Simulation summary

Crystal; Symmetry; Case; Theory; Volume [Å3/atom]; lab value
YSc₃Sb₃Te; Immm; Immm order with 42% unlike pairs; PET-OMat-S (machine-learned potential); 26.6; -
MgZnO₂; I-42d; +1.5% biaxial strain in the (001) plane; LDA; 11.6; -
B27-TiB; -; -; CHGNet 0.3.0 (machine-learned potential); 10.7; volume 10.67 Å³/atom (diffraction)
SrZrSb; I4/mmm; +3.6% biaxial strain in the (001) plane; MACE-MPA-0 (machine-learned potential); 30.5; -
Zr₂Au₄Mg₃; P-3m1; -; r2SCAN; 19.1; -
SnSi₄; I-4m2; -; GFN1-xTB (tight binding); 23.7; -
SrAg3Al2; P6/mmm; -; MS-PBEl; 20.8; -
In₂GaAlO₆; Cm; -; r2SCAN; 11.6; -
NaRhS₂; P-3m1; -; LDA; 17.1; -
TiRhPtZn; I-4m2; -; PBEsol; 14.1; -
SnCl₂F; I4/mmm; -; PBEsol+D3(BJ); 28.8; -
wurtz-stannite Cu₂ZnSiS₄; -; +3% uniaxial strain along [010]; r2SCAN; 18.1; unstrained Cu2ZnSiS4 (Pmn21): volume 18.26 Å³/atom (296 K, diffraction)